DFT results

Formula; Space group; Method; B_0 (RPA) [GPa]; experimental value
tetragonal CuAgAu2; #123; the RPA on the bulk modulus (on r²SCAN's orbitals); 147; -
LaSnBi; Cmcm; the RPA on the bulk modulus (on r²SCAN's orbitals); 59.6; -
Ti3AlN; Pm-3m; the RPA on the bulk modulus (on r²SCAN's orbitals); 164.3; -
Mg4Se3S; R3m; the RPA on the bulk modulus (on r²SCAN's orbitals); 54.4; -
monoclinic BeAl2SiN4; #7; the RPA on the bulk modulus (on r²SCAN's orbitals); 219; -
GaGeO3; P-31m; the RPA on the bulk modulus (on r²SCAN's orbitals); 142; -
tetragonal CuGaSnS4; #82; the RPA on the bulk modulus (on r²SCAN's orbitals); 46.3; -
cubic perovskite KMgCl3; -; the RPA on the bulk modulus (on r²SCAN's orbitals); 37.8; -
orthorhombic Ta3GaN; #63; the RPA on the bulk modulus (on r²SCAN's orbitals); 245; -
scheelite CaWO4; -; the RPA on the bulk modulus (on r²SCAN's orbitals); 79.8; bulk modulus = 74 GPa (scheelite, powder, ADXRD in diamond-anvil cell)
La4BiTe3; I4/mmm; the RPA on the bulk modulus (on r²SCAN's orbitals); 64; -
rhombohedral Ti2CN; #166; the RPA on the bulk modulus (on r²SCAN's orbitals); 275; -